First-principles data

We ran HSE06@PBE on the (100) surface of SnSi2Ge3 [I-4m2] (6.1 Å film, hydrogen-capped) and found that its conduction band minimum below the vacuum level is 3.1 eV.
When CsCl-type IrAl is calculated with DFT (PBEsol), the E$_f$ is -0.9 eV atom⁻¹. Measurements on it find a formation enthalpy of -185.5 kJ/mol (powder, direct synthesis calorimetry).
When the (1 0 0) face of tetragonal Ca$_4$PSbO [#107] (11.3 Å thick layer) is calculated with r2SCAN meta-GGA (remark: doubtful: it includes the strain energy of another functional's geometry), the specific surface energy is 0.9 J/m².
We ran PBE+D3(BJ) on trigonal TaMoS$_3$Te [#156] (remark: doubtful) and found that its average DOS within approximately ±0.4 eV of the Fermi level is 0.383 states/eV per atom.
We ran PBE+D3(BJ) on Se8S [P1] and found that its D$_{calc}$ is 5.093 g cm⁻³, its mean nearest-neighbour (NN) spacing is 2.384 Å, its a is 6.455 Å, its b is 6.489 Å, its c lattice constant is 6.510 Å and its mean nearest-neighbour (NN) distance of selenium for a coordination number of 2 is 2.419 Å.
We ran MACE-MPA-0+D3(BJ) (machine-learned potential) on trigonal GeSn$_2$SiO$_8$ [#143] (remark: doubtful: the cell and its end members may not have kept one structure) and found that its enthalpy of mixing ΔH$_{mix}$ from the P3 end members GeSi$_3$O$_8$ and GeSn$_3$O$_8$ is 1.883 meV atom⁻¹.
We ran DFT (PBEsol) on tetragonal SrLaCuBO$_5$ [#100] and found that its D$_{calc}$ is 5.739 g cm⁻³, its mean nearest-neighbour (NN) spacing is 1.834 Å, its a is 5.449 Å, its c lattice constant is 7.424 Å and its mean nearest-neighbour (NN) distance of strontium for a coordination number of 8 is 2.743 Å.
When HfNb2CN2 [P-3m1] is calculated with WC, the average DOS within approximately ±0.4 eV of the Fermi level is 0.366 states/eV per atom.
When orthorhombic HfZr$_2$TiO$_8$ [#38] is calculated with r2SCAN meta-GGA, the average volume per atom is 11 Å3/atom.
When a sheet of PbI2 is calculated with DFT (PBEsol), the ionization potential is 6.2 eV.
We ran DFT (PBE) on Cd$_{Al}$ (site 1 of 7) in trigonal InAl$_7$N$_8$ [#156] (dopant: Cd, 14.3%) and found that its calculated width of the largest electronic gap close to E$_F$ is 1.208 eV and its calculated E$_{gap}$ (HOMO-LUMO) is 0.000 eV.
When SnSiO4 [Cmmm] is calculated with DFT (PBE), the average volume per atom is 10 Å3/atom.
We ran DFT (PBE) on hexagonal NiSb and found that its average volume per atom is 18 Å3/atom. When it is measured, the volume is 17.28 Å³/atom (diffraction).
We ran DFT (PBEsol) on the (11-20) surface of ZrWC2 [P-6m2] (4.6 Å film) and found that its specific surface energy is 2.8 J/m².
We ran LDA+SOC on the (111) surface of AcH2 [Fm-3m] (10.1 Å film) and found that its work function is 2.7 eV.
We ran r2SCAN meta-GGA on In$_{Sn}$ (site 3 of 3) in trigonal AuCu$_5$Sn$_6$ [#164] (dopant: In, 16.7%) and found that its average DOS within approximately ±0.4 eV of the Fermi level is 0.335 states/eV per atom.
When the (11-20) surface of PdNiGe [P3m1] (6.1 Å film) is calculated with DFT (PBE), the mean nearest-neighbour (NN) spacing is 2.392 Å, the film thickness (nucleus to nucleus) is 5.111 Å and the separation of the closest pair of atoms is 2.231 Å.
We ran DFT (PBEsol) on rhombohedral Ca$_2$Pd$_3$Ge [#166] and found that its a is 5.567 Å and its c lattice constant is 12.24 Å. As measured, it has a = 5.619, c = 12.167 Å (single crystal, single-crystal X-ray diffraction).
We ran DFT-LDA on the (11-20) surface of YNaOS [P3m1] (4.2 Å film) (remark: doubtful: it includes the strain energy of another functional's geometry) and found that its specific surface energy is 0.5 J/m².
When rhombohedral Ti$_4$C$_3$N [#166] is calculated with PET-OMAD-S (machine-learned potential), the average volume per atom is 10 Å3/atom.
When the (0 1 0) face of monoclinic B$_4$N$_3$P [#8] (3.9 Å thick layer) is calculated with DFT (PBEsol), the conduction band minimum below the vacuum level is 5.0 eV.
We ran r2SCAN meta-GGA on the (0 1 0) face of orthorhombic Rb$_2$Pd$_3$Se$_4$ [#70] (8.3 Å thick layer) and found that its mean nearest-neighbour (NN) spacing is 2.659 Å, its film thickness (nucleus to nucleus) is 6.982 Å and its separation of the closest pair of atoms is 2.372 Å.
We ran vdW-DF2 on the (11-20) surface of CsNiCl3 [P63/mmc] (7.1 Å film) and found that its magnetic moment is 0.4 μ_B/atom.
When orthorhombic CaCdS$_2$O$_8$ [#38] is calculated with DFT (PBEsol) (remark: without LO-TO splitting), the top zone-centre optical mode is 1122 cm⁻¹.
We ran DFT (PBE) on the (0 1 0) face of orthorhombic MnRuP$_2$ [#26] (12.2 Å thick layer) and found that its work function is 4.2 eV.
We ran GFN1-xTB (tight binding) on monoclinic Ge$_3$Si$_7$ [#8] and found that its calculated width of the largest electronic gap close to E$_F$ is 0.412 eV and its calculated E$_{gap}$ (HOMO-LUMO) is 0.412 eV. Experiment gives Si0.70Ge0.30 (alloy, amorphous) an optical gap of 1.5 eV (film, hydrogenated (a-Si1-xGex:H)).
We ran PBE+D3(BJ) on an atomically thin sheet of rhombohedral AuBiAsBr [#160] (2L) and found that its average DOS within approximately ±0.2 eV of the Fermi level is 0.159 states/eV per atom.
We ran BLYP on the (0001) face of rhombohedral Ti$_3$N$_2$ [#167] (4.8 Å thick layer) and found that its work function is 4.3 eV.
We ran DFT (PBEsol) on the (1 0 0) face of orthorhombic TiPdSi$_2$ [#31] (7.8 Å thick layer) (remark: doubtful: it includes the strain energy of another functional's geometry) and found that its specific surface energy is 1.4 J/m².
When the (0 0 1) face of B1 TaC (11.2 Å thick layer) is calculated with MS2, the work function is 3.6 eV. In experiments on it, the work function is 4.3 eV ((001) face, experiment quoted from Aizawa).
We ran DFT (PBEsol) on the (11-20) surface of CoAl [R-3m] (5.4 Å film) and found that its average DOS within approximately ±0.2 eV of the Fermi level is 0.996 states/eV per atom, its spin polarisation in the vicinity of the Fermi level is -48.69 % and its largest local spin magnetic moment μ$_{spin}$ is 1.028 Bohr magnetons.
When neutral V$_{O}$ (site 3 of 3) in monoclinic HfSi$_3$O$_8$ [#12] (24-atom supercell, elemental reference states) is calculated with MACE-MPA-0 (machine-learned potential), the E$_f$ is 6.9 eV.